DFT results

Hf$_{3}$Mo$_{3}$C$_{2}$N$_{4}$ [P$\bar{3}$m1, no. 164] (10 GPa) was studied in DFT-r2SCAN, where its cell volume per atom equals 11 A^3/atom. In$_{3}$PSb$_{2}$ [I4/mmm, no. 139] (uniaxial strain ∥ [001]: +1.6%) was studied in DFT-PBE, where its cell volume per atom equals 27 A^3/atom. Within DFT-PBEsol, SbGaPAs [R3m, no. 160] is found to have a cell volume per atom of 27 A^3/atom. muriate of potash (KCl) [Fm$\bar{3}$m, no. 225] (3 GPa) was studied in PET-OMat-S+D3(BJ) (machine-learned potential), where its cell volume per atom equals 27 A^3/atom. Experimentally, KCl (Fm-3m) at ambient pressure has a volume of 31.08 Å³/atom (298 K, diffraction).